Simulation summary

## Bi2Sb2S3Te3 [Cm], point defect Sn_{Bi} (next to 6 S), 1-in-6 replacement
r2SCAN+D3(BJ) results
calculated maximum bandgap in the neighbourhood of the Fermi energy: 0.421 eV
calculated gap between the highest occupied and lowest unoccupied levels: 0.000 eV

## GeS2 (germanium disulphide) [P42/nmc]
revPBE+D3(BJ) results
calculated maximum bandgap in the neighbourhood of the Fermi energy: 1.182 eV
calculated gap between the highest occupied and lowest unoccupied levels: 1.182 eV
experiment: GeS2 (phase not stated): band gap = 3.4 eV

## Zn2Mg2S3Se [P3m1], point defect P_{Se}, 1-in-4 replacement
HSEsol results
calculated maximum bandgap in the neighbourhood of the Fermi energy: 2.489 eV
calculated gap between the highest occupied and lowest unoccupied levels: 0.000 eV

## AlGa2ScN4 [P3m1], point defect Sn_{Al}, 1-in-4 replacement
HSE06 hybrid DFT results
calculated maximum bandgap in the neighbourhood of the Fermi energy: 2.708 eV
calculated gap between the highest occupied and lowest unoccupied levels: 0.000 eV

## CdInAlO4 [Imma], Tl substituting for Cd, 1 in 4
DFT-LDA results
calculated maximum bandgap in the neighbourhood of the Fermi energy: 0.624 eV
calculated gap between the highest occupied and lowest unoccupied levels: 0.000 eV

## GeSi2O6 [C2], point defect B_{Si}, 1-in-8 replacement
DFT (PBE) results
calculated maximum bandgap in the neighbourhood of the Fermi energy: 4.195 eV
calculated gap between the highest occupied and lowest unoccupied levels: 0.113 eV

## HgCd4Te5 [Cm], point defect Mg_{Cd} (site 4 of 4), 1-in-12 replacement
PBE0@PBE results
calculated maximum bandgap in the neighbourhood of the Fermi energy: 1.560 eV
calculated gap between the highest occupied and lowest unoccupied levels: 1.560 eV
experiment: undoped HgCd4Te5 (alloy, F-43m): band gap = 1.05 eV (300 K, optical transmission)

## Zn5CdO6 [P3m1], neutral point defect V_{O} (site 6 of 6), supercell of 36 atoms
DFT (PBE) results
calculated maximum bandgap in the neighbourhood of the Fermi energy: 0.290 eV
calculated gap between the highest occupied and lowest unoccupied levels: 0.290 eV

## ZnCdSeTe [R3m]
r2SCAN meta-GGA results
calculated maximum bandgap in the neighbourhood of the Fermi energy: 1.092 eV
calculated gap between the highest occupied and lowest unoccupied levels: 1.092 eV

## Cu7NaO4 [C2/m], neutral point defect V_{O} (4-fold site), supercell of 24 atoms
HSE03 results
calculated maximum bandgap in the neighbourhood of the Fermi energy: 1.830 eV
calculated gap between the highest occupied and lowest unoccupied levels: 1.830 eV

## SnSiO4 [Cmmm], -1.5% biaxial strain in the (010) plane, {110} in the parent tetragonal cell
HSE06@PBE results
calculated maximum bandgap in the neighbourhood of the Fermi energy: 4.448 eV
calculated gap between the highest occupied and lowest unoccupied levels: 4.448 eV

## ZrHfSr2O6 [Pmna]
DFT (PBEsol) results
calculated maximum bandgap in the neighbourhood of the Fermi energy: 3.703 eV
calculated gap between the highest occupied and lowest unoccupied levels: 3.703 eV